DFT results

Crystal	Space group	Case	Functional	Remark	Result	expt.
CuTa	R-3m, rhombohedral	+0.75% (0001) biaxial strain	PBE	-	near-Fermi-level density of states (DOS, window half-width ≈ 0.2 eV) 0.749 states/eV per atom; ⟨v_F⟩ 5.405 10⁵ m/s	-
ZnCdTe2	P3m1, trigonal	under 3 GPa	PBE	-	cell volume per atom 31.0 Å^3/atom	-
zinc silicon nitride	P3m1, trigonal	uniaxial strain ∥ [0001]: +1%	GW (G0W0@LDA)	-	calculated minimum direct energy gap 1.981 eV	-
Zn4Fe3	C2/m, monoclinic	-	MACE-MPA-0 (machine-learned potential)	doubtful: it relaxed to a cell whose proportions differ from the given one's by over 8%	K_0 127 GPa	-
MnTiSr2O6	P4/mmm, tetragonal	uniaxial strain ∥ [100]: +1%	LAK	not the ground state	largest local spin magnetic moment μ_spin 2.715 Bohr magnetons	-
TaTiSi4	F222, orthorhombic	under 8 GPa	MACE-MPA-0 (machine-learned potential)	-	cell volume per atom 13.8 Å^3/atom	-
beta-copper(II) pyrophosphate	-	under 6 GPa	PBE	-	near-Fermi-level density of states (DOS, window half-width ≈ 0.4 eV) 0.466 states/eV per atom; largest local spin magnetic moment μ_spin 0.000 Bohr magnetons	-
CoSe	P63/mmc	-	MACE-MPA-0 (machine-learned potential)	-	cell volume per atom 15.0 Å^3/atom	volume = 15.12 Å³/atom (diffraction)
body-centered tetragonal indium	-	-	PBE	doubtful: the k-mesh, or the interpolation on it, may be too coarse	near-Fermi-level density of states (DOS, window half-width ≈ 0.4 eV) 0.527 states/eV per atom	-
GaInSc2O6	P-3m1, trigonal	-	LDA	-	a-axis lattice constant 3.340 Å; c lattice constant 12.27 Å; D_calc 5.191 g/cm³; mean nearest-neighbour (NN) spacing 2.044 Å	-
tetragonal PTO	-	+2.4% (100) biaxial strain	PBE0	-	calculated VBM–CBM gap 4.02 eV	-
Al2PCl	P-6m2	-	rev-vdW-DF2	-	cell volume per atom 29.3 Å^3/atom	-
CsGeI2Br	Fmmm	-	PET-OMat-S (machine-learned potential)	-	Γ-point frequency of the computational cell's topmost phonon branch 135.6 cm⁻¹; configurational energy (Pmmm ordering taken as zero) 9.675 meV atom⁻¹	-
KMnZr2F11	P-1	-	PBE+U	-	net magnetization 0.33 μ_B/atom	-
Al3As2Sb	Imm2, orthorhombic	-	rSCAN	doubtful	m_h* (harmonic average over directions) 0.235 m_e	-
Al6GaNAs6	Cm, monoclinic	-	PET-MAD-S 1.6 (machine-learned potential)	-	formation energy from the elements -0.59 eV per atom	-
carbon	R-3, rhombohedral	-	r2SCAN	-	calculated VBM–CBM gap 3.69 eV	C (diamond II, Fd-3m): band gap = 5.47 eV
Ni12Y2As7	P-6, hexagonal	+1% (0001) biaxial strain	PET-OMat-S (machine-learned potential)	-	energy relative to the unstrained structure 1.852 meV atom⁻¹; mean in-plane normal stress in the tension-positive convention 2.112 GPa	-
NiNa2O2	Immm, orthorhombic	-	PBE	-	a-axis lattice constant 2.873 Å; lattice parameter b 4.608 Å; c lattice constant 9.552 Å; D_calc 3.589 g/cm³; mean nearest-neighbour (NN) spacing 2.077 Å	-
NbTaZr2N4	Pmm2, orthorhombic	-	PBEsol	-	formation energy from the elements -1.61 eV per atom	-
ZnO	P63/mmc	-	GW (G0W0@PBE)	-	calculated minimum direct energy gap 1.930 eV	ZnO (P63mc): band gap = 3.3 eV (298 K)
Hf5CN4	R-3m	+3% biaxial strain in the (0001) plane, other dimensions held	PBE	-	near-Fermi-level density of states (DOS, window half-width ≈ 0.2 eV) 0.311 states/eV per atom; energy relative to the unstrained structure 38.23 meV atom⁻¹; mean in-plane normal stress in the tension-positive convention 16.23 GPa	-
VSSe	-	two-dimensional (2D) nanosheet	PBE	-	largest local spin magnetic moment μ_spin 0.765 Bohr magnetons	-
WTiK2O6	P4/mmm, tetragonal	-	r²SCAN+rVV10	doubtful: it includes the strain energy of another functional's geometry	formation energy from the elements -2.67 eV per atom	-